First-principles data

* delafossite silver indium oxide (space group R-3m, rhombohedral), uniaxially strained by +1.2% along [1-100]: HSEsol calculated minimum direct energy gap 2.592 eV, strain energy 0.970 meV/atom, longitudinal stress in uniaxial tension (+) or compression (−) 1.800 GPa; vs experiment: unstrained AgInO2 (3-layer polytype, R-3m): smallest direct gap 3.0 eV (powder, diffuse reflectance)